First-principles data

Q: What does Hartree-Fock give for Cd₇ZnS₇Te in #160?
A: The calculated widest gap in the density of states around E_F is 6.086 eV and the calculated HOMO-LUMO gap is 6.086 eV.

Experimentally, CaSnO3 (R-3) has a band gap of 4.4 eV (powder, optical absorption).
Task: estimate the hybrid DFT (HSE06) result for ilmenite-type calcium stannate.
Answer: calculated widest gap in the density of states around E_F 4.795 eV and calculated HOMO-LUMO gap 4.795 eV

In the lab, undoped In2Ge2O7 (C2/m) shows a band gap of 4.43 eV.
Task: estimate the r2SCAN+rVV10 result for yttrium at the indium position (Y_In) in cubic indium germanate (1 in 8).
Answer: calculated widest gap in the density of states around E_F 2.219 eV and calculated HOMO-LUMO gap 2.219 eV

Task: estimate the DFT (r2SCAN) result for a neutral missing selenium atom (V_Se) (next to 6 Pb) in MgPb₅S₂Se₄ in #2 (36-atom cell).
Answer: calculated widest gap in the density of states around E_F 0.406 eV and calculated HOMO-LUMO gap 0.406 eV

Task: estimate the evGW@r2SCAN result for a neutral Ge interstitial in SnGeSi4N8 in I-4 (28-atom cell).
Answer: calculated widest gap in the density of states around E_F 1.529 eV and calculated HOMO-LUMO gap 1.529 eV

In experiments on AgAlS2 (chalcopyrite, I-42d), the band gap is 3.13 eV.
Q: What does DFT-LDA give for silver aluminum sulfide in #156?
A: The calculated widest gap in the density of states around E_F is 1.538 eV and the calculated HOMO-LUMO gap is 1.538 eV.

Task: estimate the DD-RSH-CAM result for Mg₂Cd₃Zn₃S₈ in #6.
Answer: calculated widest gap in the density of states around E_F 3.506 eV and calculated HOMO-LUMO gap 3.506 eV

Task: estimate the r2SCAN+rVV10 result for the neutral silicon self-interstitial (Siᵢ) in Ge₉Si₅ in #8 (42-atom cell).
Answer: calculated widest gap in the density of states around E_F 0.635 eV and calculated HOMO-LUMO gap 0.000 eV

Task: estimate the PBE0-1/3 result for V substituting for Si in thortveitite (Sc2Si2O7) in C2/m (1 in 8).
Answer: calculated widest gap in the density of states around E_F 5.086 eV, calculated HOMO-LUMO gap 5.086 eV, total magnetization of the cell 1 μ_B and maximum site-projected spin moment 0.795 μ_B

As measured, undoped Zn2TiO4 (cubic inverse spinel, Fd-3m) has an optical gap of 3.56 eV (direct Tauc plot, phase assigned within multiphase powder, diffuse reflectance Tauc plot).
Q: What does DD-r2SCANH give for Mo substituting for Ti in Zn2TiO4 in P4322 (1 in 4) (remark: doubtful)?
A: The calculated widest gap in the density of states around E_F is 2.385 eV.

Q: What does hybrid DFT (HSE06) give for lead at the magnesium position (Pb_Mg) in antifluorite dimagnesium carbide (1 in 32) (remark: doubtful: the moment doesn't fit the electron count, so bands are partly filled on this k-mesh)?
A: The calculated widest gap in the density of states around E_F is 0.555 eV, the calculated HOMO-LUMO gap is 0.000 eV, the total magnetization of the cell is 0.750 μ_B and the maximum site-projected spin moment is 0.078 μ_B.

Measurements on undoped Cu2SiS3 (Cc) find a band gap of 2.56 eV (powder).
Q: What does DFT (r2SCAN) give for tin at the copper position (Sn_Cu) in Cu₂SiS₃ in #36 (1 in 12)?
A: The calculated widest gap in the density of states around E_F is 0.455 eV and the calculated HOMO-LUMO gap is 0.455 eV.